When TaMoS<sub>3</sub>Te in P3m1 ((0001) in-plane biaxial strain of +1%) is calculated with r2SCAN+D3(BJ), the lattice parameter along the a axis is 3.353 angstrom, the lattice parameter c is 12.74 angstrom, the ρ is 6.702 g/cm3, the average nearest-neighbour interatomic distance is 2.499 angstrom, the shortest bond length from S to its first coordination sphere is 2.435 angstrom and the maximum distance from S to its first-shell neighbors is 2.449 angstrom.
Experimentally, ZrO2 (Pca21) has a = 5.26, b = 5.068, c = 5.077 Å (diffraction, on the paper's own axes). Experimentally, unstrained ZrO2 (phase not stated) has a density of 5.89 g/cm³. We ran r²SCAN on ZrO2 in Pca21 (+0.5% biaxial strain in the (010) plane) and found that its lattice parameter along the a axis is 5.313 angstrom, its cell length b is 5.055 angstrom, its lattice parameter c is 5.123 angstrom, its ρ is 5.948 g/cm3, its average nearest-neighbour interatomic distance is 2.067 angstrom and its shortest bond length from O to its first coordination sphere is 2.036 angstrom.
We ran r²SCAN on Sc2HfCu in P4/mmm (-1% uniaxial strain along [001]) and found that its lattice parameter along the a axis is 3.175 angstrom, its lattice parameter c is 7.942 angstrom, its ρ is 6.886 g/cm3, its average nearest-neighbour interatomic distance is 2.902 angstrom, its shortest bond length from Sc to its first coordination sphere is 2.811 angstrom and its maximum distance from Sc to its first-shell neighbors is 3.384 angstrom.
We ran HSE on Na<sub>2</sub>SrSnCl<sub>6</sub> (sodium strontium tin chloride) in R3 and found that its lattice parameter along the a axis is 7.228 angstrom, its lattice parameter c is 19.13 angstrom, its ρ is 2.676 g/cm3 and its average nearest-neighbour interatomic distance is 2.800 angstrom.
We ran r²SCAN on Zr<sub>2</sub>PtPdSi<sub>2</sub> (zirconium platinum palladium silicide) in Pmn2<sub>1</sub> and found that its lattice parameter along the a axis is 3.908 angstrom, its cell length b is 6.632 angstrom, its lattice parameter c is 7.586 angstrom, its ρ is 9.123 g/cm3 and its average nearest-neighbour interatomic distance is 2.578 angstrom.
In the lab, LiLa2NbO6 (P21/c) shows a = 5.603, b = 5.763 Å (3.5 K, neutron powder diffraction, on the paper's own axes). We ran r²SCAN on LiLa2NbO6 in P21/c and found that its lattice parameter along the a axis is 5.621 angstrom, its cell length b is 5.777 angstrom, its lattice parameter c is 9.711 angstrom, its ρ is 6.095 g/cm3, its average nearest-neighbour interatomic distance is 2.084 angstrom and its β angle of the conventional unit cell is 125.1 degrees.
When Si<sub>5</sub>CGe<sub>4</sub> in R3m is calculated with r²SCAN, the lattice parameter along the a axis is 3.776 angstrom, the lattice parameter c is 46.37 angstrom, the ρ is 3.854 g/cm3, the average nearest-neighbour interatomic distance is 2.246 angstrom, the shortest bond length from Ge to its first coordination sphere is 2.341 angstrom and the maximum distance from Ge to its first-shell neighbors is 2.391 angstrom.
In experiments on K3Cu3P2 (R-3m) at ambient pressure, a = 5.72, c = 19.93 Å (diffraction). We ran HSE on K3Cu3P2 in R-3m (at 1 GPa) and found that its lattice parameter along the a axis is 5.682 angstrom, its lattice parameter c is 19.83 angstrom, its ρ is 3.324 g/cm3, its average nearest-neighbour interatomic distance is 2.662 angstrom, its shortest bond length from K to its first coordination sphere is 3.235 angstrom and its maximum distance from K to its first-shell neighbors is 3.727 angstrom.
When Ti<sub>2</sub>Sn<sub>3</sub>S<sub>7</sub>Se<sub>3</sub> in P3m1 (-0.75% strain applied along the [11-20] axis) is calculated with rVV10, the lattice parameter along the a axis is 3.678 angstrom, the lattice parameter c is 29.61 angstrom, the ρ is 4.393 g/cm3, the maximum distance from S to its first-shell neighbors is 2.614 angstrom and the mean transverse normal strain is 0.225 %.
When In<sub>3</sub>AlAs<sub>2</sub>Sb<sub>2</sub> in Cmm2 (+1% strain applied along the [010] axis) is calculated with HSE, the lattice parameter along the a axis is 8.772 angstrom, the cell length b is 8.909 angstrom, the lattice parameter c is 6.196 angstrom, the ρ is 5.245 g/cm3, the average nearest-neighbour interatomic distance is 2.618 angstrom and the shortest bond length from As to its first coordination sphere is 2.518 angstrom.
We ran HSE on BaSrCa<sub>2</sub>P<sub>2</sub>O in I4mm (+1% strain applied along the [001] axis) and found that its lattice parameter along the a axis is 4.592 angstrom, its lattice parameter c is 16.45 angstrom, its ρ is 3.668 g/cm3, its average nearest-neighbour interatomic distance is 2.673 angstrom, its shortest bond length from P to its first coordination sphere is 3.099 angstrom and its mean transverse normal strain is -0.173 %.
We ran r²SCAN on Zr<sub>6</sub>WPt intermetallic in I4/mmm (under 1.5 GPa) and found that its lattice parameter along the a axis is 4.697 angstrom, its lattice parameter c is 14.86 angstrom, its ρ is 9.388 g/cm3, its average nearest-neighbour interatomic distance is 2.917 angstrom, its shortest bond length from Pt to its first coordination sphere is 2.869 angstrom and its maximum distance from Pt to its first-shell neighbors is 2.869 angstrom.
When RhZr2 (I4/mcm) is measured, a = 6.494, c = 5.606 Å (CuAl2 type). We ran r²SCAN on C16 RhZr<sub>2</sub> and found that its lattice parameter along the a axis is 6.487 angstrom, its lattice parameter c is 5.678 angstrom, its ρ is 7.933 g/cm3, its average nearest-neighbour interatomic distance is 2.799 angstrom and its average distance d<sub>avg</sub> from Rh to the 10 nearest atoms is 2.807 angstrom.
We ran GGA-PBEsol on NiCuAl intermetallic in Cmcm and found that its lattice parameter along the a axis is 3.134 angstrom, its cell length b is 11.70 angstrom, its lattice parameter c is 3.805 angstrom, its ρ is 7.104 g/cm3 and its average nearest-neighbour interatomic distance is 2.467 angstrom.
Experiment gives unstrained RuSi (FeSi type, P213) a density of 8.25 g/cm³. Experiment gives unstrained RuSi (P213) a = 4.701 Å (powder). When B20 ruthenium monosilicide ((111) in-plane biaxial strain of -1%) is calculated with r²SCAN, the lattice parameter along the a axis is 4.687 angstrom, the ρ is 8.334 g/cm3, the average nearest-neighbour interatomic distance is 2.375 angstrom, the shortest bond length from Si to its first coordination sphere is 2.369 angstrom, the maximum distance from Si to its first-shell neighbors is 2.939 angstrom and the ε<sub>zz</sub> (z normal to the (111) plane) is 0.617 %.
We ran r²SCAN on Pb<sub>4</sub>SnS<sub>3</sub>TeSe in Imm2 and found that its lattice parameter along the a axis is 4.300 angstrom and its cell length b is 6.134 angstrom.
We ran r²SCAN on SrRu<sub>2</sub>SiAs in I4mm and found that its lattice parameter along the a axis is 4.213 angstrom, its lattice parameter c is 10.54 angstrom, its ρ is 6.973 g/cm3, its average nearest-neighbour interatomic distance is 2.559 angstrom and its average distance d<sub>avg</sub> from As to the 4 nearest atoms is 2.428 angstrom.
When lanthanum yttriate in P3m1 ((0001) in-plane biaxial strain of -2.25%) is calculated with r²SCAN, the lattice parameter along the a axis is 3.715 angstrom, the lattice parameter c is 6.146 angstrom, the ρ is 6.234 g/cm3, the average nearest-neighbour interatomic distance is 2.315 angstrom, the shortest bond length from O to its first coordination sphere is 2.200 angstrom and the maximum distance from O to its first-shell neighbors is 3.152 angstrom.
In experiments on unstrained BaSiF6 (R-3m), a = 7.198, c = 7.02 Å (180 K). In experiments on unstrained BaSiF6 (rhombohedral, R-3m), the density is 4.29 g/cm³. We ran HSE on barium fluosilicate in R-3m (+1% strain applied along the [0001] axis) and found that its lattice parameter along the a axis is 7.238 angstrom, its lattice parameter c is 7.086 angstrom, its ρ is 4.330 g/cm3, its average nearest-neighbour interatomic distance is 1.834 angstrom, its shortest bond length from Ba to its first coordination sphere is 2.817 angstrom and its maximum distance from Ba to its first-shell neighbors is 2.888 angstrom.
We ran r²SCAN on LaYZnAl in Imm2 and found that its lattice parameter along the a axis is 5.233 angstrom, its cell length b is 5.234 angstrom, its lattice parameter c is 7.400 angstrom, its ρ is 5.247 g/cm3, its average nearest-neighbour interatomic distance is 3.204 angstrom and its average distance d<sub>avg</sub> from Al to the 8 nearest atoms is 3.205 angstrom.
When Cu<sub>2</sub>Al<sub>2</sub>SeTe<sub>3</sub> in C2 is calculated with HSE, the lattice parameter along the a axis is 13.13 angstrom, the cell length b is 5.969 angstrom, the lattice parameter c is 5.960 angstrom, the ρ is 5.103 g/cm3, the average nearest-neighbour interatomic distance is 2.506 angstrom and the β angle of the conventional unit cell is 116.4 degrees.
We ran r²SCAN on Mg<sub>2</sub>STe in I-42d and found that its lattice parameter along the a axis is 6.066 angstrom, its lattice parameter c is 11.99 angstrom, its ρ is 3.135 g/cm3 and its average nearest-neighbour interatomic distance is 2.549 angstrom.
We ran r²SCAN on PdNi2Ge4 in R-3m (+1.5% biaxial strain in the (0001) plane) and found that its lattice parameter along the a axis is 3.867 angstrom, its lattice parameter c is 25.15 angstrom, its ρ is 7.868 g/cm3, its average nearest-neighbour interatomic distance is 2.446 angstrom, its shortest bond length from Ge to its first coordination sphere is 2.387 angstrom and its maximum distance from Ge to its first-shell neighbors is 2.992 angstrom.
When Au2In2Sb in P-3m1 (-3% uniaxial strain along [11-20]) is calculated with r²SCAN, the lattice parameter along the a axis is 4.550 angstrom, the lattice parameter c is 6.922 angstrom, the ρ is 10.30 g/cm3, the average nearest-neighbour interatomic distance is 2.809 angstrom, the shortest bond length from Au to its first coordination sphere is 2.766 angstrom and the maximum distance from Au to its first-shell neighbors is 3.003 angstrom.
We ran r²SCAN on ZrRhNiCu intermetallic in Pmmm and found that its lattice parameter along the a axis is 3.610 angstrom, its cell length b is 3.897 angstrom, its lattice parameter c is 3.985 angstrom, its ρ is 9.371 g/cm3, its average nearest-neighbour interatomic distance is 2.656 angstrom and its shortest bond length from Rh to its first coordination sphere is 2.656 angstrom.
We ran r²SCAN on Hg<sub>2</sub>Zn<sub>3</sub>Se<sub>4</sub>Te in R3m (under 6 GPa) and found that its lattice parameter along the a axis is 4.072 angstrom, its lattice parameter c is 50.69 angstrom, its ρ is 7.122 g/cm3, its average nearest-neighbour interatomic distance is 2.464 angstrom, its shortest bond length from Hg to its first coordination sphere is 2.556 angstrom and its maximum distance from Hg to its first-shell neighbors is 2.587 angstrom.
Measurements on unstrained SrCuO2 (Cmcm) find a density of 5.32 g/cm³ (single crystal, X-ray density). Measurements on unstrained SrCuO2 (P4/mmm) find a = 3.928, c = 3.433 Å. We ran r²SCAN on infinite-layer SrCuO2 in P4/mmm (+1.2% uniaxial strain along [110]) and found that its lattice parameter along the a axis is 3.924 angstrom, its lattice parameter c is 3.441 angstrom, its ρ is 5.743 g/cm3, its average nearest-neighbour interatomic distance is 2.124 angstrom, its shortest bond length from O to its first coordination sphere is 1.962 angstrom and its maximum distance from O to its first-shell neighbors is 1.962 angstrom.
We ran r²SCAN on PdNiAuIn intermetallic in Pmmm and found that its lattice parameter along the a axis is 3.785 angstrom, its cell length b is 4.009 angstrom, its lattice parameter c is 4.099 angstrom, its ρ is 12.73 g/cm3, its average nearest-neighbour interatomic distance is 2.757 angstrom and its shortest bond length from Au to its first coordination sphere is 2.757 angstrom.
When GaAl<sub>5</sub>N<sub>4</sub>P<sub>2</sub> in P3m1 (under 4.5 GPa) is calculated with r²SCAN, the lattice parameter along the a axis is 3.305 angstrom, the lattice parameter c is 16.37 angstrom, the ρ is 3.459 g/cm3, the average nearest-neighbour interatomic distance is 1.961 angstrom, the shortest bond length from Ga to its first coordination sphere is 1.961 angstrom and the maximum distance from Ga to its first-shell neighbors is 2.188 angstrom.
When NbMoSe3Te in P3m1 (-2% biaxial strain in the (0001) plane) is calculated with r2SCAN+D3(BJ), the lattice parameter along the a axis is 3.372 angstrom, the lattice parameter c is 13.23 angstrom, the ρ is 7.056 g/cm3, the average nearest-neighbour interatomic distance is 2.581 angstrom, the shortest bond length from Mo to its first coordination sphere is 2.526 angstrom and the maximum distance from Mo to its first-shell neighbors is 2.703 angstrom.
We ran r²SCAN on BaRh<sub>2</sub>GeAs in I4mm and found that its lattice parameter along the a axis is 4.095 angstrom, its lattice parameter c is 12.90 angstrom, its ρ is 7.534 g/cm3, its average nearest-neighbour interatomic distance is 2.634 angstrom, its shortest bond length from Ba to its first coordination sphere is 3.444 angstrom and its maximum distance from Ba to its first-shell neighbors is 4.095 angstrom.
When MgGa2Se2Te2 in C2 (+2% biaxial strain in the (100) plane) is calculated with r²SCAN, the lattice parameter along the a axis is 8.350 angstrom, the cell length b is 11.45 angstrom, the lattice parameter c is 6.061 angstrom, the ρ is 4.609 g/cm3, the average nearest-neighbour interatomic distance is 2.523 angstrom and the shortest bond length from Mg to its first coordination sphere is 2.613 angstrom.